SrAsNO2 in #123 by DFT (PBEsol) -> volume 11.5 Å³ per atom
Hg2ZnSTe2 in #44 by SevenNet-0 (machine-learned potential) -> volume 30.9 Å³ per atom
SnAsF in #216, at 1.5 GPa by DFT (PBE) -> volume 19.7 Å³ per atom
MgAl2 in I4/mmm, at 4 GPa by revPBE -> volume 17.4 Å³ per atom
ordered WS1.5Se0.5 in #26 by PBE+D3(BJ) -> volume 18.0 Å³ per atom
BaYCuCoO5 in #99, +3% strain applied along the [100] axis by CHGNet 0.3.0 (machine-learned potential) -> volume 13.2 Å³ per atom
Ba2ZrPbO6 in P4/mmm by DFT (PBE) -> volume 15.8 Å³ per atom
La2FeAlO6 in C2/m by DFT (PBE) -> volume 11.9 Å³ per atom
Tl2ZnCrF7 in Ima2 by PBE+U -> volume 16.2 Å³ per atom
TaReAl10 in #149 by DFT (PBEsol) -> volume 15.3 Å³ per atom
K4OI2 in I4/mmm, -1% biaxial strain in the (100) plane by DFT (PBE) -> volume 35.8 Å³ per atom
KLaRuO4 in #107, (001) biaxial strain, ε = +4.5% by revPBE -> volume 15.0 Å³ per atom
ordered Ga0.5In0.5N in #115 by DFT (LDA) -> volume 13.1 Å³ per atom
CdZn2S3 in #156 by PET-OMAD-S (machine-learned potential) -> volume 21.0 Å³ per atom
2H-WSe2 in P63/mmc, -2% biaxial strain in the (0001) plane by GFN1-xTB (tight binding) -> volume 18.2 Å³ per atom [observed: unstrained WSe2 (P63/mmc): volume 20.26 Å³/atom (diffraction)]
TiCoNi2Al2 in P3m1, +2% biaxial strain in the (0001) plane by DFT (PBE) -> volume 12.8 Å³ per atom